Computed values

crystal, space group, case, functional, remark, result, measured
Ni2Be3Si, No. 160, "(11-20) face, spin polarization neglected", DFT-r2SCAN, -, E_vac − E_F 4.5 eV, -
KVTeO6, No. 46, -, r2SCAN+U, -, D_calc 3.99 g/cm³, -
GePoO4, No. 88, temperature: 300, Boltzmann equation in r2SCAN, -, "Tr(κ_L)/3 at 300 K from DFT (r2SCAN) and the Boltzmann transport equation 3.51 W/(m·K); lattice contribution to the thermal conductivity along the least conducting axis at 300 K, calculated by solving the BTE with the r²SCAN functional 2.92 W/(m·K); anisotropy factor κ_lat(max)/κ_lat(min) at T = 300 K from the BTE with the r2SCAN meta-GGA 1.30; average phonon linewidth-to-frequency ratio at 300 K from the Boltzmann transport equation with r2SCAN 2.58 %; fractional contribution of intermode tunnelling to κ_ph at T = 300 K from the phonon Boltzmann equation in r2SCAN 12.58 %", -
Be2SiCN4, No. 121, -, DFT-r2SCAN, -, D_calc 3.32 g/cm³; energy above the lowest-energy combination of other phases 182 meV atom⁻¹; cohesive energy (E_coh) 5.69 eV per atom, -
MgNiP2O7, P1, -, r2SCAN+U, the magnetic order is undecided, maximum on-site magnetic moment 1.73 μ_B; magnetisation μ_0M 0.04 T; energy by which FM order is favored over the best competing order 0.0 meV per magnetic atom, -
RuP4, No. 15, -, DFT-r2SCAN, -, formation energy from the elements -0.5 eV per atom, -
Y2NiIr, No. 225, "(110) face, spin polarization neglected", DFT-r2SCAN, -, E_surf 1.3 J/m2, -
α-GeSe, No. 62, (100) face, r2SCAN+rVV10, -, IP 5.0 eV, "ionisation energy = 5.12 eV (orthorhombic layered, (100) face, UPS)"
Sc9Ti4N14, No. 2, (2-12) face, DFT-r2SCAN, -, E_surf 1.3 J/m2, -
LiFe2F7, No. 14, -, Boltzmann equation in r2SCAN+U, without scattering by spins, "κ_lat anisotropy (most conductive over least conductive direction) at T = 300 K calculated with r2SCAN+U 1.6; lowest directional κ_L at 300 K (r²SCAN+U) 2.04 W/(m·K); directionally averaged κ_L at 300 K (BTE, r2SCAN+U) 2.60 W/(m·K)", -
PbCu2O4, I41/a, -, "Meep, on r2SCAN+U with the gap of HSE06", -, 193 nm extinction ratio as a wire-grid polarizer 12.6 dB; WGP transmittance at 193 nm 35 %, -
BiGeTe3, No. 148, -, DFT-HSE06, -, theoretical band-gap energy 0.8 eV, -
AlHf7N8, No. 156, -, DFT-r2SCAN, -, rigidity modulus 144 GPa; tensile modulus 366 GPa, -
HgMo3Se6, No. 12, -, HSE06 with spin-orbit coupling, -, theoretical band-gap energy 1.4 eV, -
Mg3Bi2, No. 122, "temperature: 600, bands: hse06, carriers: holes, doping: 19", "AMSET without the carriers' screening of phonons (r2SCAN's bands fitted to HSE06's, with spin-orbit coupling)", -, "AMSET hole drift mobility at T = 600 K 46 cm2/V·s; AMSET hole mobility along the second-best axis at 600 K 44 cm2/V·s; POP share of the total hole scattering rate at 600 K (pure crystal) 93 %; 1/τ_POP (holes, pure crystal, 600 K) 80.8 per ps; AMSET carrier mobility at a p-type doping level of 10¹⁹ cm⁻³ and T = 600 K 39 cm2/V·s; AMSET electrical conductivity at 600 K for a hole concentration of 10¹⁹ cm⁻³ 63 S/cm", -
HgTc2O8, No. 147, -, G0W0@r2SCAN, -, offset of the lowest direct bandgap above the fundamental bandgap in one-shot GW before excitonic corrections 0.12 eV, -
Fe7Ni5, Cmmm, -, DFT-r2SCAN, -, formation energy from the elements 0.0 eV per atom, -
Ba3Bi4O12, No. 229, -, "phonons alone in r2SCAN, at 300 K", -, r2SCAN electron mean free path at 300 K 10.1 nm, -
CsMnP, No. 129, temperature: 300, r2SCAN+rVV10, without scattering by spins, "lattice thermal conductivity along the most conductive direction at 300 K (BTE, r2SCAN) 5.07 W/(m·K); isotopically pure average lattice thermal conductivity at 300 K (r2SCAN, BTE) 3.79 W/(m·K); phononic thermal conductivity κ_ph parallel to the crystallographic a axis at 300 K from the BTE at the r2SCAN level 5.07 W/(m·K); κ_L along b at 300 K (r2SCAN, phonon BTE) 5.07 W/(m·K); lattice thermal conductivity along the c axis at 300 K (BTE, r2SCAN) 1.22 W/(m·K)", -
AlSF, No. 119, (114) face, DFT-r2SCAN, -, E_surf 0.6 J/m2, -
Si2(CN2)N2, No. 36, -, r2SCAN+rVV10, -, magnetization M 0.0 μB/atom, -
TiSnGe2Se6, R3, -, an optimally tuned hybrid (PBE-based), -, optimally tuned α_SR 23.0 %; quadratic spread of the Wannier function used to tune the functional 4.31 Å², -
Be3SiAs2Te2, No. 35, -, DFT-r2SCAN, -, theoretical band-gap energy 0.7 eV, -
LiCa2Ni3H9, No. 164, -, DFT-PBEsol, -, bulk resistivity at room temperature 4 μΩ-cm, -